Computed values

GeSi2 (P3m1), -2.4% biaxial strain in the (11-20) plane, other dimensions held by PBEsol → energy relative to the unstrained cell 16.77 meV/atom, mean in-plane stress, positive in tension -5.646 GPa
NbWMo2Ge8 (Pmmm), -1% uniaxial strain along [100] by PBE → volume 15.8 Å³ per atom
ordered W₀.₅Mo₀.₅S₂, isolated sheet, εyy = +3%, other strain components zero, y in-plane and ⊥ shortest lattice vector by PBEsol → calculated smallest direct gap 1.649 eV
beta-trisilicon tetranitride (P6₃/m, No. 176), under biaxial strain of +0.8% in the (112̄0) plane by HSE06@PBE → calculated smallest direct gap 5.921 eV [measured: unstrained Si3N4 (cubic spinel, Fd-3m): band gap = 4.8 eV (powder, soft X-ray absorption and emission spectroscopy)]